DFT results

Task: estimate the PET-OMAD-S (machine-learned potential) result for trigonal In4GaAl3N8 in P3m1, No. 156.
Answer: arithmetic mean of the Voigt and Reuss shear moduli 69.80 GPa, VRH Young's modulus 182.4 GPa, single-crystal elastic constant C11 251.7 GPa, single-crystal elastic constant C12 112.2 GPa, single-crystal elastic constant C13 95.02 GPa and single-crystal elastic constant C33 309.8 GPa

Task: estimate the GFN1-xTB (tight binding) result for hcp Ru in P63/mmc, No. 194 (remark: without LO-TO splitting).
Answer: ω_max(Γ) 200 1/cm

Task: estimate the r2SCAN meta-GGA result for alpha-Ga2O3 in R-3c (+1.2% biaxial strain in the (0001) plane).
Answer: calculated direct gap Eg,dir 3.542 eV
When unstrained Ga2O3 (corundum, R-3c) is measured, the smallest direct gap is 5.32 eV.

Task: estimate the r2SCAN meta-GGA result for rhombohedral ordered Ga0.5Al0.5P in R3m, No. 160 (at a pressure of 3 GPa).
Answer: directionally averaged hole effective mass (harmonic mean) 0.289 mₑ

Q: What does DFT-LDA give for GeBi2Se2Te2 in Imm2?
A: The calculated band gap is 0.0 eV.

Q: What does MACE-MPA-0 (machine-learned potential) give for rhombohedral GeS in R3m, No. 160?
A: The V/N is 21 Å³/atom.
Measurements on GeS (Pnma) find a volume of 20.48 Å³/atom (diffraction).

Task: estimate the GGA-PBEsol result for cubic Mg2GeO4 in Fd-3m, No. 227.
Answer: electron effective mass 0.33 mₑ

Q: What does PET-MAD-S 1.6+D3(BJ) (machine-learned potential) give for monoclinic MgCdZn2Se4 in Pm, No. 6?
A: The arithmetic mean of the Voigt and Reuss shear moduli is 21.78 GPa and the VRH Young's modulus is 57.84 GPa.

Task: estimate the GGA-PBEsol result for marcasite-type OsP2 in Pnnm (-1% uniaxial strain along [100]).
Answer: lattice constant a 5.043 Å, cell parameter along the b axis 5.902 Å, c-axis lattice parameter 2.921 Å, ρ_calc 9.631 g/cm3, avg. NN distance rNN 2.267 Å and shortest bond length from Os to its first coordination sphere 2.337 Å
In the lab, OsP2 (Pnnm) shows a = 5.101, b = 5.902, c = 2.918 Å (diffraction, on the paper's own axes). In the lab, unstrained OsP2 (loellingite, Pnnm) shows a density of 9.531 g/cm³ (298 K).

Q: What does GGA-PBE give for GaSbSe3 in Immm?
A: The near-Fermi-level density of states (DOS, window half-width ≈ 0.2 eV) is 0.309 states/eV per atom.

Q: What does AM05+U give for trigonal Pb2Zn2S3Se in P3m1, No. 156 (lattice fixed to that of Cd2Zn2S3Se)?
A: The directionally averaged hole effective mass (harmonic mean) is 1.003 mₑ.

Task: estimate the PBE+D4 result for a sheet of Bi2Se3.
Answer: calculated band gap 0.9 eV

Q: What does SevenNet-l3i5 (machine-learned potential) give for hexagonal TaVCo6 in P-6m2, No. 187?
A: The single-crystal elastic constant C44 is 59.30 GPa, the Poisson's ratio from the Hill-averaged bulk and shear moduli is 0.373, the vL (polycrystal) is 5.651 km s⁻¹, the polycrystalline shear wave velocity is 2.544 km s⁻¹ and the elastic Debye temperature θD is 378.4 K.

Task: estimate the HSE06 hybrid DFT result for trigonal ordered In0.25Ga0.75Se in P3m1, No. 156 (lattice fixed to that of InGa3S4).
Answer: calculated direct gap Eg,dir 2.179 eV

Task: estimate the GGA-PBEsol result for orthorhombic TaMoRu2Co2 in Imm2, No. 44.
Answer: near-Fermi-level density of states (DOS, window half-width ≈ 0.2 eV) 1.498 states/eV per atom and spin polarisation of the electronic states near the Fermi level -1.47 %

Task: estimate the GGA-PBE result for CaRuO2Se in P4/mmm (at 10 GPa).
Answer: volume change -8.162 %

Q: What does GGA-PBEsol give for monoclinic ordered Sn0.25Si0.25Ge0.5 in Pm, No. 6 (under uniaxial strain of -1% in the [001] direction)?
A: The longest Sn–X distance (X = first-shell neighbor) is 2.654 Å and the strain averaged over the two transverse directions is 0.203 %.

Q: What does r2SCAN meta-GGA give for antiperovskite Fe3RhN in Pm-3m (+1% biaxial strain in the (001) plane)?
A: The near-Fermi-level density of states (DOS, window half-width ≈ 0.2 eV) is 0.658 states/eV per atom, the spin polarisation of the electronic states near the Fermi level is -78.73 % and the highest spin moment of any atom is 2.948 Bohr magnetons.

Q: What does GGA-PBEsol give for Li2NbBiO6 in R3?
A: The electron effective mass is 0.62 mₑ.

Task: estimate the PET-MAD-S 1.6 (machine-learned potential) result for HfTi3O8 in P2/m (+2.4% biaxial strain in the (001) plane, other dimensions held).
Answer: strain energy 19.87 meV/atom and avg. in-plane stress (+ = tension) 11.69 GPa

Task: estimate the GGA-PBEsol result for orthorhombic RuAsP in Pmn21, No. 31 (under uniaxial strain of -2.25% in the [001] direction) (remark: without LO-TO splitting).
Answer: ω_max(Γ) 472 1/cm

Q: What does GLLB-SC give for trigonal ordered AlP0.5As0.5 in P3m1, No. 156 (shear strain of +3.6% between the [0001] and [1-100] directions) (remark: doubtful)?
A: The electron effective mass is 0.37 mₑ.

Task: estimate the PBE+U result for monoclinic InCr2SbO8 in C2/c, No. 15.
Answer: formation enthalpy -1.8 eV per atom

Task: estimate the GGA-PBEsol result for orthorhombic LaHfNO2 in Pmma, No. 51 (at a pressure of 3 GPa).
Answer: directionally averaged hole effective mass (harmonic mean) 0.575 mₑ